Experimentally, LaLuO3 (Pnma) has an optical gap of 5.6 eV (at an unstated temperature, on a single crystal). PBE predicts that a (001)-oriented orthorhombic lanthanum lutetium oxide surface (5.8 Å film) has a calculated band-gap energy of 3.0 eV.

GW (G0W0@PBE) predicts that cubic SnSi3C4 (P-43m, #215) has a calculated band-gap energy of 2.3 eV.

When SnSSe (alloy, P-3m1) is measured, the band gap is 1.59 eV (nanostructure, diffuse reflectance). GLLB-SC gives monoclinic SnSSe (Cm, #8) a calculated band-gap energy of 1.5 eV.

As measured, In3AlP4 (alloy, P63mc) has a band gap of 2.05 eV (nanostructure, 300 K, cathodoluminescence). WC gives monoclinic In3AlP4 (Cm, #8) a calculated band-gap energy of 0.9 eV.

In experiments on bulk Al2S3 (α, P61), the band gap is 4.1 eV (300 K). HSEsol gives a (10-11)-oriented surface of rhombohedral Al2S3 (aluminium sulfide) (R-3c, #167) (5.0 Å film) a calculated band-gap energy of 3.0 eV.

In the lab, bulk CuInSe2 (tetragonal, I-42d) shows a band gap of 1.01 eV (direct). HSE06+D3(BJ) gives a (110)-oriented chalcopyrite copper indium diselenide surface (8.3 Å film) (remark: doubtful: differences from other cells or methods may come from unequal k-meshes, smearings or other settings) a calculated band-gap energy of 1.5 eV.

PBEsol predicts that the (010) surface of Sc3AlN4 (C2/m) (6.2 Å film) has a calculated band-gap energy of 1.0 eV.

Experimentally, BaO (Fm-3m) has a band gap of 4.2 eV (single crystal). HSE06@PBE predicts that rock-salt BaO (Fm-3m) has a calculated band-gap energy of 3.6 eV.

PBEsol predicts that the (11-20) surface of TiWN2 (P-6m2) (7.1 Å film) has a calculated band-gap energy of 0.0 eV.

PBE gives a (101)-oriented tetragonal LaCo2Ge2 surface (I4/mmm, #139) (11.4 Å film) a calculated band-gap energy of 0.0 eV.

Measurements on bulk NiSi (Pnma) find a band gap of 0 eV (metallic, no gap). PBE gives the (001) surface of B20 NiSi (P213) (11.3 Å film) a calculated band-gap energy of 0.0 eV.

Experimentally, MnBi2Te4 (R-3m) has a band gap of 0.17 eV (single crystal, 30 K, infrared interband onset). PBE+D3(BJ) predicts that rhombohedral MnBi2Te4 (R-3m, #166) has a calculated band-gap energy of 0.3 eV.

In experiments on NaCl (Fm-3m), the band gap is 8.75 eV (at an uncertain temperature). HSE06@PBE predicts that rhombohedral NaCl (table salt) (R-3m, #166) has a calculated band-gap energy of 6.5 eV.

WC gives monoclinic Sc2Al3GaN6 (Cm, #8) a calculated band-gap energy of 1.4 eV.

HSE06@PBE predicts that monoclinic SrCH2O3Cl (C2/m, #12) has a calculated band-gap energy of 5.3 eV.

revTPSS gives monoclinic In4GaAs2Sb3 (Cm, #8) a calculated band-gap energy of 0.0 eV.